Calculated properties

| compound | space group | case | experimental value | functional | remark | result |
|---|---|---|---|---|---|---|
| As3 Ga5 P1 Sb1 | Imm2, orthorhombic | - | - | r²SCAN | - | volume 23.4 Å³/atom |
| Ca1 Ge1 In2 O6 | R3, rhombohedral | R3 order with 60% unlike pairs | - | GGA-PBEsol | - | volume 12.6 Å³/atom |
| cristobalite-type GeO2 | P4_12_12, tetragonal | -1.6% uniaxial strain along [110] | unstrained GeO2 (rutile, P42/mnm): band gap 4.68 eV (10 K, optical absorption) | LDA | - | theoretical band gap 3.64 eV |
| Mn2AlB2 MAB phase | - | - | ordered moment 0.71 μB (for Mn, 1.6 K, neutron powder diffraction) | rVV10 | - | density of states within about 0.2 eV of the Fermi level 0.516 states/eV per atom; spin polarisation near the Fermi level 18.02 %; largest spin moment on one atom 0.358 μB |
| As3 P1 Ru2 | Pm, monoclinic | - | - | r²SCAN | - | volume 16.3 Å³/atom |
| C2 Ga1 Nb4 | R-3m, rhombohedral | +2% uniaxial strain along [11-20] | - | r²SCAN | - | volume 14.5 Å³/atom |
| Mg1 Mn2 Rh3 | P4/mmm, tetragonal | - | - | LAK | - | density of states within about 0.2 eV of the Fermi level 0.948 states/eV per atom; spin polarisation near the Fermi level 59.20 %; largest spin moment on one atom 3.790 μB |
| Hf1 Se2 Sn1 Te2 | Pm, monoclinic | - | - | r2SCAN+D3(BJ) | - | energy of formation -0.75 eV/atom |
| Al2 Nb1 Pt1 Ta4 | Pm, monoclinic | - | - | HSE | - | theoretical band gap 0.00 eV |
| In3 Rh1 | P4_2/mnm, tetragonal | at 4 GPa | - | GGA-PBEsol | - | volume 20.8 Å³/atom |
| Hf1 Ir6 Sn1 | Cmmm, orthorhombic | P4/mmm order | - | r²SCAN | - | volume 15.4 Å³/atom |
| B1 O5 P1 Pb1 | P3_121, trigonal | - | - | HSE06+BSE | - | binding energy of the lowest direct exciton 0.787 eV; energy of the lowest bright exciton 5.525 eV; onset of strong absorption (10 per μm) 5.434 eV; reflectance at 589 nm 10.59 %; refractive index at 589 nm 1.965 |
| Mo2 Pb2 Se10 V1 | P-3m1, trigonal | - | - | rVV10 | - | density 6.771 g/cm³; mean distance to the nearest neighbour 2.695 Å; lattice constant a 3.586 Å; lattice constant c 31.86 Å; mean distance from the Pb site to its 6 nearest neighbours 3.070 Å |
| Cd1 Pb2 Se4 Zn1 | Pm, monoclinic | - | - | BLYP | - | theoretical smallest direct gap 1.694 eV |
| La3Mn2N3P2 | I4/mmm | - | - | PBEsol+SOC | - | density of states within about 0.2 eV of the Fermi level 0.312 states/eV per atom; largest spin moment on one atom 1.682 μB; largest orbital moment on one atom, in size 0.017 μB |
| Cd1 H6 Sr2 | P-3m1, trigonal | - | - | LDA | doubtful: it includes the strain energy of another functional's geometry | energy of formation -0.45 eV/atom |
| Al2 As6 Ga1 In3 | Cm, monoclinic | -1.2% biaxial strain in the (001) plane | - | HSE | - | lattice constant a 13.63 Å; lattice constant b 4.106 Å; lattice constant c 11.87 Å; density 5.065 g/cm³; mean distance to the nearest neighbour 2.486 Å; shortest distance from Ga to its first shell of neighbours 2.433 Å |
| O6 Pb1 Sr2 Zr1 | Pmna, orthorhombic | - | - | LDA | doubtful: it includes the strain energy of another functional's geometry | energy relative to the C2/m order 4.591 meV/atom |
| Hg1 Pb1 Se1 Te1 | P2/m, monoclinic | - | - | r²SCAN | - | energy of formation -0.29 eV/atom |
| Sc2SbSe | R-3m | on the lattice of Sc2SbTe | - | MACE-MPA-0 (machine-learned potential) | - | shear modulus (Hill average) 28.54 GPa; Young's modulus (Hill average) 68.78 GPa; elastic constant C11 72.30 GPa; elastic constant C12 19.51 GPa; elastic constant C13 22.58 GPa; elastic constant C33 75.88 GPa |
| B2 CoGa | Pm-3m, cubic | at 15 GPa | - | HISS | - | theoretical band gap 0.00 eV |
| ScTl3C3 | P63/mmc | - | - | HSE12s | - | density of states within about 0.4 eV of the Fermi level 0.047 states/eV per atom |
| Pt5 Rh1 | P4/mmm, tetragonal | +4.5% biaxial strain in the (001) plane | - | LDA | - | density of states within about 0.2 eV of the Fermi level 1.848 states/eV per atom |
| Cu1 Pt5 | Amm2, orthorhombic | - | - | LDA | doubtful: it includes the strain energy of another functional's geometry | energy relative to the Cmmm structure 83.28 meV/atom |